{"formula": "CaSnO3", "sg": "R-3", "case": "at 3 GPa", "xc": "HSE06@PBE", "computed energy gap [eV]": 4.92, "measured": "CaSnO3 (R-3) at ambient pressure: band gap 4.4 eV (powder, optical absorption)"}
{"formula": "ordered Hf0.75Zr0.25O2", "sg": "P-4m2", "case": "-1.5% biaxial strain in (100), no Poisson relaxation", "xc": "PET-MAD-S 1.6 (machine-learned potential)", "E_strained − E_unstrained [meV per atom]": 6.568, "average in-plane stress (tensile positive) [GPa]": -6.665}
{"formula": "Ga6N5P", "sg": "P3m1", "xc": "GFN1-xTB (tight binding)", "remark": "without LO-TO splitting", "maximum zone-center phonon frequency (no LO-TO splitting) [cm⁻¹]": 471}
{"formula": "ordered W0.5Mo0.5STe", "case": "free-standing 2D crystal, strained +4.8% along both in-plane axes", "xc": "DFT (LDA)", "electron affinity χ [eV]": 4.76}
{"formula": "SrLa2Cr2O7", "sg": "I4/mmm", "xc": "PBE+U", "total magnetic moment per atom [μ_B/atom]": 0.00}
{"formula": "Ga2NAs", "sg": "P3m1", "xc": "DFT-PBEsol", "Voigt–Reuss–Hill shear modulus [GPa]": 43.68, "E_VRH [GPa]": 113.9, "stiffness matrix element C11 [GPa]": 145.5, "stiffness matrix element C12 [GPa]": 71.78, "stiffness matrix element C13 [GPa]": 60.84, "stiffness matrix element C33 [GPa]": 201.3}
{"formula": "cubic perovskite CsMgF3", "xc": "DFT (LDA)", "E_form [eV per atom]": -3.73}
{"formula": "BiRuO3", "sg": "R3c", "xc": "DFT-PBEsol", "mean atomic volume [Å³ per atom]": 11.8}
{"formula": "cubic BaTiO3", "sg": "Pm-3m", "case": "-1.6% uniaxial strain along [110]", "xc": "GW (G0W0 from PBE)", "computed energy gap [eV]": 2.99, "measured": "unstrained BaTiO3 (Pm-3m): band gap 3.41 eV (thermal gap from high-temperature equilibrium conductivity (above 600 C), conductivity minimum vs PO2)"}
{"formula": "InGaNAs", "sg": "P3m1", "case": "+1.2% uniaxial strain along [1-100]", "xc": "DFT-PBEsol", "mean atomic volume [Å³ per atom]": 18.7}
{"formula": "h-BN", "xc": "PET-OMAD-S (machine-learned potential)", "remark": "doubtful: it includes the strain energy of another functional's geometry", "E_form [eV per atom]": -1.35, "measured": "formation enthalpy -254.4 kJ/mol, or -1.318 eV/atom (hexagonal, 298 K)"}
{"formula": "Pb3ZrHf2O9", "sg": "P4/mmm", "xc": "DFT-PBEsol", "computed smallest valence-to-conduction band gap at the same k-point [eV]": 2.379}